Computed values

[rVV10] Fe2Ga2S5 in P-3m1, +2.4% uniaxial strain along [11-20] (remark: not the ground state): volume = 19.4 Å³ per atom
[r2SCAN+rVV10] MoNi2 in C2/c: volume = 11.9 Å³ per atom
[optB88-vdW] Ti3Mo2Pt in P4/mmm: volume = 15.8 Å³ per atom
[r²SCAN] Co4ZrTaSi4 in Cmmm, +0.8% (001) biaxial strain: volume = 13.0 Å³ per atom
[r2SCAN-L] rock-salt TiN in Fm-3m, +2.4% (111) biaxial strain: volume = 9.8 Å³ per atom [experiment: unstrained TiN (Fm-3m): volume 9.51 Å³/atom (diffraction)]
[r2SCAN+SOC] vacancy-ordered double perovskite Rb2SnCl6 in Fm-3m: volume = 29.3 Å³ per atom [experiment: volume 28.94 Å³/atom (diffraction)]
[MACE-MPA-0 (machine-learned potential)] Co2NiSi3P6 in C2: volume = 16.5 Å³ per atom
[optB88-vdW] GaAlIn2PAs3 in Pmm2: volume = 26.0 Å³ per atom
[SG4] ordered Mg0.5Hg0.5Te in P3m1, at 2 gigapascals: volume = 32.4 Å³ per atom
[GGA-PBEsol] MnGa2 in P4/mmm: volume = 15.3 Å³ per atom
[PET-OMAD-S (machine-learned potential)] Mg2Pt in C2/c: volume = 16.6 Å³ per atom
[r²SCAN] AuCu4 in I4/m: volume = 12.7 Å³ per atom
[SCAN] PdSnSb in F-43m: volume = 23.1 Å³ per atom
[r²SCAN] Li2LaInO4 in I-42m: volume = 12.5 Å³ per atom
[r²SCAN] Hg2MnZnS2Se2 in P1: volume = 24.7 Å³ per atom
[PBEsol+D3(BJ)] GeC in P-6m2: volume = 10.9 Å³ per atom
[r2SCAN+rVV10] NiAs-type TiSe in P63/mmc, -1% biaxial strain in the (11-20) plane: volume = 16.9 Å³ per atom [experiment: unstrained TiSe (P63/mmc): volume 17.06 Å³/atom (diffraction)]
[r2SCAN+D3(BJ)] HfSeS in P3m1: volume = 23.8 Å³ per atom
[GGA-PBEsol] Zr2MoAg in P4/mmm: volume = 18.8 Å³ per atom
[r²SCAN] BeO in P63/m: volume = 8.1 Å³ per atom [experiment: BeO (P63mc): volume 6.90 Å³/atom (diffraction)]
[r²SCAN] AlSiP in P3m1, -3% (0001) biaxial strain: volume = 19.5 Å³ per atom
[optB86b-vdW] RhCu in P4/nmm: volume = 12.8 Å³ per atom
[GGA-PBEsol] MgHg4Se4Te in I-4m2: volume = 29.4 Å³ per atom
[BEEF-vdW] LuWO4 in P2/c, at 20 gigapascals: volume = 11.0 Å³ per atom
[r2SCAN+SOC] W2IrRu in P4/mmm: volume = 14.8 Å³ per atom
[r2SCAN+D3(BJ)-ATM] LiYCl4 in C2/m, +2% uniaxial strain along [010]: volume = 25.3 Å³ per atom
[PET-OMat-S (machine-learned potential)] Cu3AsS4 in P-43m, -2% uniaxial strain along [110]: volume = 18.5 Å³ per atom [experiment: unstrained Cu3AsS4 (Pmn21): volume 18.27 Å³/atom (diffraction)]
[PET-OMAD-S (machine-learned potential)] chromatite (CaCrO4), at 2.5 gigapascals: volume = 13.1 Å³ per atom [experiment: CaCrO4 (I41/amd) at ambient pressure: volume 13.89 Å³/atom (diffraction)]
[GGA-PBEsol] Zn3Al in Pm-3m: volume = 14.8 Å³ per atom
[PET-OMat-S (machine-learned potential)] HfTiSi in Fmmm: volume = 17.3 Å³ per atom
[BEEF-vdW] Nb2InC in R3m: volume = 16.0 Å³ per atom
[r2SCAN+D3(BJ)-ATM] Cs2MgI2Cl2 in I4/mmm, -0.75% uniaxial strain along [100]: volume = 36.5 Å³ per atom